DFT results

formula, space group, system, experiment, functional, remark, result
CrGa2S4, P-3m1, +0.75% biaxial strain in the (0001) plane, -, rVV10, -, computed band gap Eg 0.00 eV
tetragonal Zr3GeO8, "I-42m, tetragonal", -1% (110) biaxial strain, -, DFT (r2SCAN), -, static relative permittivity 23.0
trigonal cadmium zinc selenide (Cd3ZnSe4), "P3m1, trigonal", -, -, DFT (PBEsol), -, atomic volume 26.7 Å3/atom
YPd2AlGa2, P-3m1, on the lattice of YPd2ZnGa2, -, DFT (PBEsol), -, "electronic DOS in a window of about ±0.2 eV centered on the Fermi energy 0.462 states/eV per atom; direction-averaged Drude plasma frequency 5.322 eV; free-carrier plasma energy in the ab plane 5.498 eV; intraband plasma energy for polarisation parallel to the c axis 4.952 eV; bulk resistivity × MFP, directional mean 11.52 10⁻¹⁶ Ω m²; product of resistivity and electron mean free path in the ab plane 10.87 10⁻¹⁶ Ω m²"
cubic magnesium zinc sulfide (Mg3ZnS4), "P-43m, cubic", -, -, DFT (PBEsol), -, lowest optical phonon frequency at Γ (imaginary shown as negative) 102.6 1/cm; average high-frequency dielectric constant 4.577; mean long-wavelength refractive index 2.139; extraordinary minus ordinary refractive index 0.000
triclinic calcium magnesium bismuth nitride (CaMg3Bi2N6), "P1, triclinic", -, -, DFT (r2SCAN), doubtful, static relative permittivity 11.4
tetragonal sodium gold sulfide (NaAuS2), "P4/mbm, tetragonal", -, -, PET-MAD-S 1.6+D3(BJ) (machine-learned potential), -, atomic volume 20.6 Å3/atom
HgTe, P3221, -2% biaxial strain in the (11-20) plane, unstrained HgTe (F-43m): volume 34.01 Å³/atom (diffraction), DFT (PBEsol), -, atomic volume 29.2 Å3/atom
monoclinic Rb4HIBr2, "P2/m, monoclinic", -, -, r²SCAN+rVV10, doubtful, directionally averaged hole effective mass (harmonic mean) 6.846 m0
BaCuAl2, R-3m, -, -, DFT (r2SCAN), -, enthalpy of formation -0.25 eV per atom
macedonite (lead titanate), -, -1.2% strain applied along the [100] axis, "unstrained PbTiO3 (tetragonal, P4mm): a = 3.905, c = 4.152 Å (298 K)", DFT (r2SCAN), doubtful: two programs disagree under PBEsol, unit-cell edge length c 4.463 Å
trigonal barium rhodium oxide (BaRh2O6), "P-31m, trigonal", -, -, r²SCAN+SOC, "doubtful: the average over energy may be far from the value at the Fermi level itself, and can even change the other way", electronic DOS in a window of about ±0.2 eV centered on the Fermi energy 0.517 states/eV per atom
triclinic InPO2S2, "P1, triclinic", -, -, DFT (PBEsol), -, bulk modulus B 19 GPa
rhombohedral magnesium tin tungsten oxide (MgSn2WO6), "R3, rhombohedral", -, -, DFT (r2SCAN), doubtful, computed band gap Eg 2.08 eV
trigonal Al2Ga2Sb3As, "P3m1, trigonal", -, -, SevenNet-0 (machine-learned potential), without LO-TO splitting, top zone-centre optical mode 313 1/cm
TiTaCd2, P4/mmm, -, -, MACE-MPA-0 (machine-learned potential), -, lowest optical phonon frequency at Γ (imaginary shown as negative) 80.23 1/cm
hexagonal intermetallic YZrCu2Al2, "P-6m2, hexagonal", -, -, PET-MAD-S 1.6 (machine-learned potential), -, bulk modulus B 86 GPa
monoclinic intermetallic NbNiPt, "C2/c, monoclinic", +3% (001) biaxial strain, -, DFT (PBEsol), -, atomic volume 14.7 Å3/atom
monoclinic BaCF, "C2/m, monoclinic", +1.2% (001) biaxial strain, -, PET-MAD-S 1.6 (machine-learned potential), -, atomic volume 21.8 Å3/atom
rhombohedral CGeSi3, "R3m, rhombohedral", -, -, PET-MAD-S 1.6 (machine-learned potential), -, enthalpy of formation 0.34 eV per atom
monoclinic La3P2S, "C2/m, monoclinic", -, -, hybrid DFT (HSE06), -, atomic volume 26.8 Å3/atom
AgSiAs, R3m, -, -, PET-OMat-S (machine-learned potential), without LO-TO splitting, top zone-centre optical mode 437 1/cm
Li2In2STe3, C2, -, -, hybrid DFT (HSE06), -, effective mass of electrons 0.24 m0
tetragonal Cd5S2Te3, "I-4m2, tetragonal", -, -, DFT (r2SCAN), without LO-TO splitting, top zone-centre optical mode 255 1/cm
trigonal RaMgPH, "P3m1, trigonal", -0.5% (0001) biaxial strain, -, DFT (r2SCAN), -, computed lowest direct bandgap 2.680 eV
tetragonal intermetallic Zr2Sn, "I4/mcm, tetragonal", -, -, DFT (r2SCAN), -, intrinsic resistivity at 300 K 29.4 μΩ-cm
rhombohedral sodium lithium molybdenum fluoride (NaLi2MoF6), "R-3, rhombohedral", -1.5% strain applied along the [0001] axis, -, LC-ωPBE, -, "largest local magnetic moment (spin contribution) 2.027 Bohr magnetons; strain-induced change in total energy 0.678 meV atom⁻¹; uniaxial stress (+ tensile, − compressive) -1.157 GPa"
trigonal Pb3Sn3S2Se4, "P-3m1, trigonal", -, -, PET-OMAD-S (machine-learned potential), without LO-TO splitting, top zone-centre optical mode 209 1/cm
Ga3AlN2Sb2, R3m, -, -, DFT (PBEsol), -, atomic volume 18.5 Å3/atom
orthorhombic cesium copper selenide (CsCuSe), "Cmcm, orthorhombic", -, -, DFT (PBEsol), doubtful, directionally averaged hole effective mass (harmonic mean) 0.493 m0
rhombohedral magnesium mercury oxide (MgHgO2), "R-3m, rhombohedral", -, -, MACE-MPA-0 (machine-learned potential), -, Hill-averaged shear modulus GH 29.76 GPa; VRH-averaged elastic modulus E 80.18 GPa; second-order elastic constant C11 127.8 GPa; second-order elastic constant C12 39.74 GPa; second-order elastic constant C13 45.19 GPa; second-order elastic constant C33 341.7 GPa
tetragonal La2Zn2PSbO2, "P4mm, tetragonal", +3% strain applied along the [100] axis, -, PET-OMAD-S (machine-learned potential), without LO-TO splitting, top zone-centre optical mode 365 1/cm